First-principles data

PET-OMat-S (machine-learned potential) predicts that TaNi₃ (#166) has a formation energy of -0.31 eV per atom. r2SCAN predicts that WIr₂In (#123) has a calculated band gap of 0.00 eV. r2SCAN predicts that In substituting for Cd in MgCdHgTe3 (P-4m2) (1 in 4) has a calculated widest gap near the Fermi level of 0.780 eV and a calculated gap between filled and empty levels of 0.000 eV. HSE06 gives a Nb-for-vanadium substitution in VRuPtNi (#47) (1 out of 8) a substitution energy of -0.53 eV. PBEsol gives CoAgCu₄ (#99) (remark: without LO-TO splitting) a highest zone-center phonon of 261 cm⁻¹. HSEsol predicts that a neutral S self-interstitial in FrCu₃S₂ (#164) (36 atoms/cell) has a calculated widest gap near the Fermi level of 1.907 eV and a calculated gap between filled and empty levels of 0.742 eV. HSE03 gives the (110) face of Sc₃CP (#63) (6.6 Å thick) a work function of 3.39 eV. PBEsol predicts that a (010)-cut slab of Ag₃MnF₇ (around 11 Å in thickness, indices relative to the ordered structure's axes, outermost Ag exchanged for Na) has a largest spin moment on one atom of 2.492 μB. PBEsol predicts that a neutral Mg vacancy in SrMgAl₃ (#119) (45 atoms/cell) has a density of states within about 0.4 eV of the Fermi level of 0.343 states/eV per atom. HSE06+D3 gives a 2D slab of CeH₂P₂O₆ (#164) (1 ML) a calculated band gap of 3.44 eV. HSE06 gives a neutral Te vacancy (site 2 of 2) in Y8As3Te4Se (R-3m) (32-atom cell) a density of states within about 0.4 eV of the Fermi level of 0.348 states/eV per atom. MACE-MPA-0 (machine-learned potential) gives CoCrP2 (Pmc21) a lowest optical phonon at the zone centre (negative if imaginary) of 128.4 cm⁻¹. HSE06 gives the (101) surface of Mg2Pt4Pd2B (I4/mmm) (4.6 Å film) a calculated band gap of 0.00 eV. v2-sregTM predicts that the (010) face of La₃Al₄Ge₂ (#12) (4.3 Å thick) has a work function of 3.11 eV. HSE06 predicts that the (100) face of NiBi₄ (#125) (6.5 Å thick) has a density of states within about 0.2 eV of the Fermi level of 0.477 states/eV per atom. vdW-DF3-opt2 predicts that the (010) surface of Ge2SeTe (Cm) (10.1 Å film) (remark: doubtful: it includes the strain energy of another functional's geometry) has a surface energy of 0.48 J/m². r2SCAN predicts that ordered CuFeCoSn₀.₅Ge₁.₅ (#25) (remark: doubtful) has a volume of 13.6 Å³ per atom. N12 predicts that V₈Mo (#139) has a density of states within about 0.2 eV of the Fermi level of 1.585 states/eV per atom. r2SCAN+SOC predicts that Mg₂Ag₂Ga₂Se₅I (#9) (distant pair) has a calculated widest gap near the Fermi level of 0.730 eV and a calculated gap between filled and empty levels of 0.000 eV. r2SCAN predicts that the (111) face of Ni₆BSn₂ (#225) (8.7 Å thick) has a mean distance to the nearest neighbour of 2.086 Å, a distance between the film's outermost nuclei of 7.022 Å and a shortest distance between two atoms of 1.902 Å. LDA predicts that the (100) face of PbSnO₃ (#12) (18.8 Å thick) has a calculated band gap of 2.05 eV. In the lab, bulk PbSnO3 (Fd-3m) shows a band gap of 2.8 eV (powder, UV-vis diffuse reflectance). LDA predicts that a Hf-for-Zr substitution in CrTi₂ZrN₄ (#123) (1 out of 4) has a density of states within about 0.4 eV of the Fermi level of 0.459 states/eV per atom, a spin polarisation near the Fermi level of 6.72 %, a net spin moment of the cell of 9.107 μB and a largest spin moment on one atom of 2.240 μB. HSE06 gives the (11-20) face of AgCl (#160) (8.4 Å thick) a calculated smallest direct gap of 3.015 eV. In experiments on bulk AgCl (Fm-3m), the smallest direct gap is 5.1 eV (roughly, at an unstated temperature, from the absorption edge). rVV10 predicts that a neutral Te vacancy (site 3 of 4) in Zr2TaNbTe8 (P-3m1) (36-atom cell) has a density of states within about 0.4 eV of the Fermi level of 0.614 states/eV per atom.